formula & symmetry & method & result & experimental value \\
\hline
Cu2TiTe3 & Pmmn & r2SCAN+rVV10 & mean atomic volume 25.8 Å^3/atom & Cu2TiTe3 (C2/m): volume 23.34 Å³/atom (diffraction) \\
orthorhombic Ag2ZnSiTe4 & Pmn21, no. 31 & r2SCAN & volumetric mass density 5.69 g/cm³; energy relative to the most stable decomposition products 16 meV/atom; cohesive energy of the solid 2.83 eV per atom & - \\
monoclinic Na3Zr4Se7 & C2/m, no. 12 & r2SCAN & ΔEf -1.47 eV per atom & - \\
trigonal Hf7C5Cl4 & P3m1, no. 156 & r2SCAN, from the optical spectrum & Drude plasma frequency 2.68 eV & - \\